Calculated properties

rVV10 predicts that a sheet of GaSF (Pnnm) (1 layer) has an electron affinity χ of 5.1 eV.

MS2 gives a 2D sheet of Nb₂Sn₃S₆Se₄ (Cm) (1 ML) an electron affinity χ of 5.5 eV.

optB88-vdW predicts that the Cd₃Zn₂Se₂Te₃(100) surface (Imm2) (thickness t = 6.5 Å) has an electron affinity χ of 4.0 eV.

GGA-PBEsol gives the CsTlF₂(010) surface (C2/m) (thickness t = 8.3 Å) an electron affinity χ of 1.3 eV.

GGA-PBEsol predicts that zirconium replacing hafnium in a sheet of hafnium disulfide (1/16 substitution) has an electron affinity χ of 5.2 eV.

HSE12 gives a 2D sheet of Ge₂S₃Se an electron affinity χ of 5.5 eV.

mBEEF predicts that the Ta₂SnO₆(010) surface (C2/m) (thickness t = 3.8 Å) has an electron affinity χ of 3.9 eV.

r²SCAN+rVV10 gives a 2D sheet of germanium monosulfide (P3m1) (2 ML) (remark: doubtful) an electron affinity χ of 4.6 eV. When GeS (Pnma) is measured, the electron affinity is 4.11 eV (photoemission ionisation energy minus band gap).